DFT results

We ran PBEsol on CoAgAl2 (space group P4/mmm) (uniaxially strained by +2% along [001]) and found that its lattice parameter a is 2.830 angstrom, its lattice parameter c is 6.832 angstrom, its mass density is 6.701 g/cm^3, its average nearest-neighbor distance is 2.543 angstrom, its shortest Ag–neighbor distance in the first coordination shell is 2.830 angstrom and its first-shell Ag bond distance (max.) is 2.834 angstrom. We ran PBE on V4C (space group Pm-3m) and found that its lattice parameter a is 3.969 angstrom, its mass density is 5.730 g/cm^3 and its average nearest-neighbor distance is 2.149 angstrom. We ran LDA on Y2InN3 (space group P-3m1) (uniaxially strained by -2% along [0001]) and found that its lattice parameter a is 3.396 angstrom, its lattice parameter c is 15.95 angstrom, its mass density is 6.976 g/cm^3, its average nearest-neighbor distance is 2.363 angstrom, its shortest Y–neighbor distance in the first coordination shell is 2.348 angstrom and its first-shell Y bond distance (max.) is 2.398 angstrom. We ran PBEsol on B2NP (space group P3m1) and found that its lattice parameter a is 2.876 angstrom, its lattice parameter c is 4.853 angstrom, its mass density is 3.183 g/cm^3, its average nearest-neighbor distance is 1.689 angstrom, its shortest P–neighbor distance in the first coordination shell is 1.844 angstrom and its first-shell P bond distance (max.) is 1.974 angstrom. When Na2LiNi3O6 (space group P-1) (-3% biaxial strain parallel to (010)) is calculated with PBEsol, the lattice parameter a is 2.895 angstrom, the b is 6.180 angstrom, the lattice parameter c is 6.415 angstrom, the mass density is 4.989 g/cm^3, the average nearest-neighbor distance is 1.944 angstrom and the shortest Na–neighbor distance in the first coordination shell is 2.161 angstrom. When W3S5Se (space group Cm) (+1% biaxial strain parallel to (001)) is calculated with PBE+D3(BJ), the lattice parameter a is 5.557 angstrom, the b is 9.625 angstrom, the lattice parameter c is 6.364 angstrom, the mass density is 8.060 g/cm^3, the average nearest-neighbor distance is 2.427 angstrom and the shortest S–neighbor distance in the first coordination shell is 2.411 angstrom. As measured, unstrained Bi3Te2S (P-3m1) has a = 4.316, c = 23.43 Å (X-ray diffraction). As measured, unstrained Bi3Te2S (sulphotsumoite, P-3m1) has a density of 8.03 g/cm³ (from X-ray cell). We ran PBE+D3(BJ) on sulphotsumoite (Bi3Te2S) (-1.6% biaxial strain parallel to (0001)) and found that its lattice parameter a is 4.251 angstrom, its lattice parameter c is 23.64 angstrom, its mass density is 8.205 g/cm^3, its average nearest-neighbor distance is 2.979 angstrom, its shortest Bi–neighbor distance in the first coordination shell is 2.766 angstrom and its first-shell Bi bond distance (max.) is 3.205 angstrom. We ran PBE on Ta2NbCN2 (space group Amm2) and found that its lattice parameter a is 2.929 angstrom, its b is 9.226 angstrom, its lattice parameter c is 5.227 angstrom, its mass density is 11.63 g/cm^3 and its average nearest-neighbor distance is 2.105 angstrom. When MgCr4S8 (space group R3m) is calculated with PBE, the lattice parameter a is 6.893 angstrom, the lattice parameter c is 17.35 angstrom, the mass density is 3.410 g/cm^3 and the average nearest-neighbor distance is 2.385 angstrom. We ran PBE on Y3Co2Ni7 (space group R-3m) and found that its lattice parameter a is 4.956 angstrom and its lattice parameter c is 24.41 angstrom. We ran r2SCAN on ordered W0.375Mo0.625N (space group P-6m2) and found that its lattice parameter a is 2.847 angstrom, its lattice parameter c is 22.99 angstrom, its mass density is 11.77 g/cm^3, its average nearest-neighbor distance is 2.159 angstrom, its shortest W–neighbor distance in the first coordination shell is 2.139 angstrom and its first-shell W bond distance (max.) is 2.260 angstrom. When SrTmCrO4 (space group P21/c) is calculated with PBE+U, the lattice parameter a is 8.493 angstrom, the b is 5.694 angstrom, the lattice parameter c is 7.820 angstrom and the angle β between the conventional lattice vectors a and c is 103.7 °. When ScKO2 (α-NaFeO2 type, R-3m) at ambient pressure is measured, the density is 3.46 g/cm³ (powder). When ScKO2 (space group P63/mmc) (1.5 GPa) is calculated with r2SCAN, the lattice parameter a is 3.228 angstrom, the lattice parameter c is 13.77 angstrom, the mass density is 3.101 g/cm^3, the average nearest-neighbor distance is 2.204 angstrom and the avg. NN distance at the Sc site (6 neighbors) is 2.144 angstrom. When WO3 (Pm-3m) is measured, a = 3.772 Å (powder). When WO3 (monoclinic, P21/c) is measured, the density is 7.2 g/cm³. We ran PBEsol on cubic WO3 and found that its lattice parameter a is 3.795 angstrom, its mass density is 7.042 g/cm^3, its average nearest-neighbor distance is 1.898 angstrom, its shortest O–neighbor distance in the first coordination shell is 1.898 angstrom and its first-shell O bond distance (max.) is 1.898 angstrom. When Nb2Si3C5 (space group R3m) is calculated with PBE, the lattice parameter a is 3.195 angstrom, the lattice parameter c is 40.74 angstrom, the mass density is 4.566 g/cm^3 and the average nearest-neighbor distance is 1.956 angstrom. We ran PBE on ZnZr2NiIn (space group Cmmm) (at 10 GPa) and found that its lattice parameter a is 10.01 angstrom, its b is 10.12 angstrom, its lattice parameter c is 3.375 angstrom, its mass density is 8.184 g/cm^3, its average nearest-neighbor distance is 2.581 angstrom and its shortest Zr–neighbor distance in the first coordination shell is 2.544 angstrom. We ran LDA on LiAlTe2 (space group R-3m) and found that its lattice parameter a is 3.953 angstrom, its lattice parameter c is 20.36 angstrom, its mass density is 5.228 g/cm^3 and its average nearest-neighbor distance is 2.807 angstrom. In the lab, ZnGa2O4 (Fd-3m) shows a = 8.34 Å (H1_1 (spinel type), diffraction) and a density of 6.08 g/cm³ (spinel, X-ray density). We ran PBEsol on spinel ZnGa2O4 and found that its lattice parameter a is 8.352 angstrom, its mass density is 6.130 g/cm^3 and its average nearest-neighbor distance is 1.980 angstrom. When Ba4Ti2PtO10 (Cmce) is measured, a = 5.77, b = 13.33, c = 13.09 Å (on the paper's own axes). When Ba4Ti2PtO10 (space group Cmce) (+3% uniaxial strain along [010]) is calculated with PBEsol, the lattice parameter a is 5.702 angstrom, the b is 13.66 angstrom, the lattice parameter c is 12.90 angstrom, the mass density is 6.611 g/cm^3, the average nearest-neighbor distance is 2.116 angstrom and the shortest O–neighbor distance in the first coordination shell is 1.787 angstrom. We ran PBEsol on ordered Hf0.25Zr0.75O2 (space group I-42m) and found that its lattice parameter a is 5.060 angstrom, its lattice parameter c is 10.33 angstrom, its mass density is 7.284 g/cm^3, its average nearest-neighbor distance is 2.068 angstrom, its shortest Zr–neighbor distance in the first coordination shell is 2.075 angstrom and its first-shell Zr bond distance (max.) is 2.080 angstrom. We ran PBEsol on ordered Ge0.5Si0.5O2 (space group C2/m) (3 GPa) and found that its lattice parameter a is 8.575 angstrom, its b is 5.556 angstrom, its lattice parameter c is 8.604 angstrom, its mass density is 5.338 g/cm^3, its average nearest-neighbor distance is 1.803 angstrom and its shortest O–neighbor distance in the first coordination shell is 1.759 angstrom. In the lab, unstrained CuGaO2 (R-3m) shows a density of 6.034 g/cm³ (X-ray). When 2H-CuGaO2 (space group P63/mmc) (-1% biaxial strain parallel to (0001)) is calculated with PBE, the lattice parameter a is 2.991 angstrom, the lattice parameter c is 11.62 angstrom, the mass density is 6.097 g/cm^3, the average nearest-neighbor distance is 1.908 angstrom, the shortest Ga–neighbor distance in the first coordination shell is 2.011 angstrom and the first-shell Ga bond distance (max.) is 2.011 angstrom. In the lab, In5S5Cl (P21/m) shows a = 8.927, b = 3.906, c = 14.951 Å (X-ray diffraction, on the paper's own axes). We ran PBE on In5S5Cl (space group P21/m) (+0.75% biaxial strain in the (001) plane) and found that its lattice parameter a is 9.144 angstrom, its b is 4.014 angstrom, its lattice parameter c is 15.22 angstrom, its mass density is 4.585 g/cm^3, its average nearest-neighbor distance is 2.658 angstrom and its shortest S–neighbor distance in the first coordination shell is 2.541 angstrom. We ran PBEsol on Mn2FeNi (space group P4/mmm) and found that its lattice parameter a is 2.834 angstrom, its lattice parameter c is 5.595 angstrom, its mass density is 8.294 g/cm^3, its average nearest-neighbor distance is 2.434 angstrom, its shortest Ni–neighbor distance in the first coordination shell is 2.464 angstrom and its first-shell Ni bond distance (max.) is 2.464 angstrom. We ran PBE+U on rhombohedral LaFeO3 (space group R-3c) and found that its lattice parameter a is 5.632 angstrom and its lattice parameter c is 13.55 angstrom. When TiTa2W3 (space group P2/m) (+2.4% biaxial strain in the (100) plane) is calculated with r2SCAN, the lattice parameter a is 2.734 angstrom, the b is 4.628 angstrom, the lattice parameter c is 8.085 angstrom, the mass density is 15.61 g/cm^3, the average nearest-neighbor distance is 2.734 angstrom and the shortest W–neighbor distance in the first coordination shell is 2.734 angstrom. We ran PBE on Cd3Cu3P4 (space group P-42m) (8 GPa) and found that its lattice parameter a is 5.697 angstrom, its lattice parameter c is 5.570 angstrom, its mass density is 5.986 g/cm^3, its average nearest-neighbor distance is 2.396 angstrom, its shortest Cu–neighbor distance in the first coordination shell is 2.300 angstrom and its first-shell Cu bond distance (max.) is 2.302 angstrom. We ran PBEsol on InGaAl2O6 (space group Cm) (+3% biaxial strain parallel to (010)) and found that its lattice parameter a is 12.69 angstrom, its b is 3.021 angstrom, its lattice parameter c is 6.068 angstrom, its mass density is 4.909 g/cm^3, its average nearest-neighbor distance is 1.873 angstrom and its shortest O–neighbor distance in the first coordination shell is 1.787 angstrom. When TiW2NbS8 (space group P3m1) is calculated with PBE+D3(BJ), the lattice parameter a is 3.221 angstrom, the lattice parameter c is 23.87 angstrom, the mass density is 5.922 g/cm^3, the average nearest-neighbor distance is 2.422 angstrom, the shortest S–neighbor distance in the first coordination shell is 2.399 angstrom and the first-shell S bond distance (max.) is 2.452 angstrom. We ran PBE on SnSi3Ge4 (space group R3m) and found that its lattice parameter a is 4.062 angstrom, its lattice parameter c is 39.95 angstrom, its mass density is 4.307 g/cm^3, its average nearest-neighbor distance is 2.447 angstrom, its shortest Sn–neighbor distance in the first coordination shell is 2.575 angstrom and its first-shell Sn bond distance (max.) is 2.677 angstrom. We ran PBEsol on Al4N3P (space group P3m1) and found that its lattice parameter a is 3.266 angstrom, its lattice parameter c is 10.81 angstrom, its mass density is 3.009 g/cm^3 and its average nearest-neighbor distance is 1.948 angstrom. We ran PBE on TaWC2 (space group R-3m) and found that its lattice parameter a is 3.135 angstrom, its lattice parameter c is 15.31 angstrom, its mass density is 14.87 g/cm^3, its average nearest-neighbor distance is 2.209 angstrom, its shortest Ta–neighbor distance in the first coordination shell is 2.225 angstrom and its first-shell Ta bond distance (max.) is 2.225 angstrom.